First-principles data

Compound  Space group  System  Method  Remark  Result  experiment
α-hafnium nitride bromide  -  -  TASK  -  computed VBM–CBM gap 3.0 eV  -
AlSc6N7  I4/mmm, no. 139  -  DFT (LDA)  -  computed VBM–CBM gap 0.0 eV  -
PtTe2  P-3m1  -2.4% biaxial strain in the (0001) plane, other dimensions held  DFT-HSE06  without LO-TO splitting  highest phonon wavenumber at q = 0 (without LO–TO splitting) 188 1/cm  -
Lu3LaO6  Pmn21, no. 31  biaxially strained by +2% in the (100) plane  SevenNet-0 (machine-learned potential)  -  energy relative to the unstrained structure 8.038 meV atom⁻¹; average in-plane normal stress (+ tensile, − compressive) 4.932 GPa  -
PdSnIn2  Cmmm  -  DFT-HSE06  without LO-TO splitting  highest phonon wavenumber at q = 0 (without LO–TO splitting) 199 1/cm  -
Hg3Mg3Se5Te  P3m1, no. 156  -  DFT-r2SCAN  -  volume per atom 29 Å³ per atom  -
Sn2Mg2P3As  C2, no. 5  (001) biaxial strain, ε_∥ = +2.25%, ε_⊥ = 0  DFT-HSE06  -  softest optical mode frequency at q = 0 (negative if unstable) 88.64 1/cm  -
Ni4Sn5Ge3  P-43m  +1.6% uniaxial strain along [001]  DFT-r2SCAN  without LO-TO splitting  highest phonon wavenumber at q = 0 (without LO–TO splitting) 216 1/cm  -
La3Lu3Bi2O6  Cm  -  DFT-r2SCAN  -  La–neighbour distance averaged over the 4 closest atoms 2.431 angstrom; Lu–neighbour distance averaged over the 4 closest atoms 2.260 angstrom  -
Zn4HfSc  P4/mmm, no. 123  -  DFT-PBEsol  -  softest optical mode frequency at q = 0 (negative if unstable) 85.31 1/cm; e-ph resistivity at 300 K (I ∥ ab) 15.54 micro-ohm cm; c-axis ρ_e-ph at 300 K 24.83 micro-ohm cm; electron-phonon mass enhancement parameter λ 0.405; conduction-electron mean free path at 300 K 5.745 nm  -
OsV2  P-3m1, no. 164  -  DFT-HSE06  -  volume per atom 13 Å³ per atom  -
Ni2Si  Pmmn  -  DFT-PBEsol  -  volume per atom 11 Å³ per atom  Ni2Si (P63/mmc): volume 10.22 Å³/atom (diffraction)
Eu4Sb2O  I4/mmm, no. 139  -  MACE-MPA-0 (machine-learned potential)  without LO-TO splitting  highest phonon wavenumber at q = 0 (without LO–TO splitting) 260 1/cm  -
β-tellurium(VI) oxide  -  uniaxial strain ε = -1.6% along [0001]  PBEsol on HSE06 bands+SOC  -  300 K electron mobility averaged over x, y and z 95.29 cm²/(V s); electron mobility μ_e in the loading direction at T = 300 K 112.2 cm²/(V s); mean electron mobility transverse to the applied stress at 300 K 86.81 cm²/(V s)  -
Ga4Ti2La  I4/mmm, no. 139  -  SOGGA  -  volume per atom 18 Å³ per atom  -
alpha-diplatinum silicide  -  applied [110]–[001] shear of +5.4%  DFT (LDA)  -  softest optical mode frequency at q = 0 (negative if unstable) 137.8 1/cm  -